Computed values

Crystal & Space group & Method & Result & expt. \\
\hline
CoGa3 & P42/mnm & r2SCAN+D4 & formation energy -0.20 eV atom⁻¹ & formation enthalpy = -118 kJ/mol (give or take 0.023, by high-temperature direct synthesis calorimetry) \\
CdCsDySe3 & #63 & revPBE+D3 & lattice parameter a 4.204 Å; unit-cell parameter b 15.921 Å; lattice parameter c 10.993 Å & a = 4.242, b = 15.827, c = 11.083 Å (153 K, diffraction, on the paper's own axes) \\
Ga4S7Sn & #7 & vdW-DF3-opt2 & formation energy -0.69 eV atom⁻¹ & - \\
zinc-blende MnS & - & optB86b-vdW & computed Eg (direct) 1.22 eV & - \\
BaHgS2 & #26 & r2SCAN & volume per atom 28.5 Å³ per atom & volume = 27.86 Å³/atom (296 K, diffraction) \\
LiO8V3 & #11 & PBEsol & lattice parameter a 6.716 Å; unit-cell parameter b 3.547 Å; lattice parameter c 11.689 Å; lattice angle β 104.62 degrees & - \\
barium hexaferrite (BaFe12O19) & - & LAK & volume per atom 11.1 Å³ per atom & volume = 10.75 Å³/atom (diffraction) \\
Ni2SiO4 & Fd-3m & r2SCAN & single-crystal elastic constant C33 380 GPa; single-crystal elastic constant C44 105 GPa; single-crystal elastic constant C66 105 GPa & C44 = 106 GPa (single crystal, 293 K, Brillouin spectroscopy) \\
cubic O2Zr & #225 & RPBE & lattice parameter a 5.150 Å & a = 5.07 Å (fluorite) \\
Rh3Th7 & #186 & LAK & volume per atom 29.0 Å³ per atom & volume = 27.40 Å³/atom (diffraction) \\
Be2SiO4 & R-3 & revPBE & low-frequency dielectric constant 6.4 & static permittivity = 6.21 (phenacite, single crystal, at 1 MHz, average over directions, two-terminal with edge corrections) \\
LaCuOS & P4/nmm & r2SCAN & formation energy -2.27 eV atom⁻¹ & - \\